| Formula | Symmetry | measured | Theory | Energy of formation [eV/atom] |
|---|---|---|---|---|
| cubic LiAlO$_{2}$ (lithium aluminum oxide) | Fd$\bar{3}$m, no. 227 | LiAlO2 (P41212): formation enthalpy -1190 kJ/mol (298 K, Kubaschewski's thermochemical tables) | r2SCAN meta-GGA | -2.96 |
| orthorhombic Al2 Ga1 N3 | Cmc2$_{1}$, no. 36 | - | r2SCAN meta-GGA | -1.30 |
| HoAuO2 | P63/mmc | - | r2SCAN meta-GGA | -2.48 |
| monoclinic Al8 Hg6 Pb1 Te20 | C2, no. 5 | - | r2SCAN+rVV10 | -0.32 |
| hexagonal Ag2 Al3 Zn11 | P$\bar{6}$m2, no. 187 | - | r2SCAN+rVV10 | 0.03 |
| cubic F10 Rb1 Y3 | Fm$\bar{3}$m, no. 225 | - | r2SCAN+rVV10 | -4.35 |
| LiMg3Pd8Sn4 | Pm-3m | - | r2SCAN meta-GGA | -0.66 |
| orthorhombic ordered Cd$_{0.75}$Zn$_{0.25}$O | Pmn2$_{1}$, no. 31 | - | HSE06 hybrid DFT | -1.14 |
| tetragonal Ga1 Ta1 Zn2 | P4/mmm, no. 123 | - | r2SCAN meta-GGA | -0.19 |
| monoclinic Ba4 Ir9 Rh14 Tb8 | P2/m, no. 10 | - | r2SCAN meta-GGA | -0.64 |
| cubic O16 Si3 V4 | I$\bar{4}$3d, no. 220 | - | r2SCAN+U | -2.57 |
| KLuTe2 | R-3m | - | HSE06 hybrid DFT | -1.54 |
| CsKIn2F6 | Pc | - | r2SCAN meta-GGA | -2.74 |
| tetragonal Al2 O6 W1 | P4$_{2}$/mnm, no. 136 | - | r2SCAN+U | -2.86 |
| monoclinic Cs2 S3 Ta2 Te3 | C2, no. 5 | - | r2SCAN+rVV10 | -1.02 |
| triclinic Ag24 F48 Gd1 Rh7 | P$\bar{1}$, no. 2 | - | r2SCAN meta-GGA | -1.58 |